crystal  space group  system  functional  remark  calculated E_g [eV]  measured
trigonal CaZn2P2  P-3m1, #164  -1.5% biaxial strain in the (10-10) plane  PBE0  -  2.03  -
orthorhombic HfTi3O8  Pmmm, #47  -  HSE06 hybrid DFT  -  3.26  -
ZnBi2Te4  -  two-dimensional structure  DFT (PBEsol)  -  0.60  -
IrPd2NiSi2  P3m1  -  DFT (PBEsol)  -  0.00  -
monoclinic Pd3Ni5Si8  Cm, #8  -1.5% uniaxial strain along [001]  DFT (PBE)  -  0.00  -
MoWS4  -  two-dimensional structure  PW91  -  1.71  -
YLuSi2O7  C2/m  -  DFT (PBEsol)  -  4.70  -
trigonal B3NAsSb  P3m1, #156  -  r2SCAN meta-GGA  -  0.00  -
orthorhombic BaCaGa4O8  Imm2, #44  -1% biaxial strain in the (001) plane  HSE06@PBE  -  4.90  -
orthorhombic MnFeCoNi  Pmm2, #25  -0.8% uniaxial strain along [100]  DFT (PBEsol)  -  0.00  -
Mg2CdZnTe4  P1  -  DFT (PBE)  -  1.34  -
monoclinic YAlO3  C2/m, #12  -  HSE06@PBE  -  5.82  -
orthorhombic Pb2ZrTiO6  Pmm2, #25  +1.5% biaxial strain in the (001) plane  DFT (PBEsol)  doubtful: the cells may differ in a second way, such as a distortion that only some of them made, so their differences needn't come from the stated change  2.62  -
tetragonal MgSnO2  P4/nmm, #129  -  PBE0@PBE  -  3.54  -
monoclinic Ga4PAs3  Pm, #6  at 2 GPa  PBEsol+D3  -  0.85  Ga4PAs3 (alloy, F-43m): band gap = 1.72 eV (film, photoluminescence)
cubic BaF2  Fm-3m, #225  on the lattice of SrF2  r2SCAN meta-GGA  -  7.93  unstrained BaF2 (phase not stated): band gap = 10.75 eV (4.2 K, direct, from n = 1, 2 exciton series extrapolation, exciton series in ε2)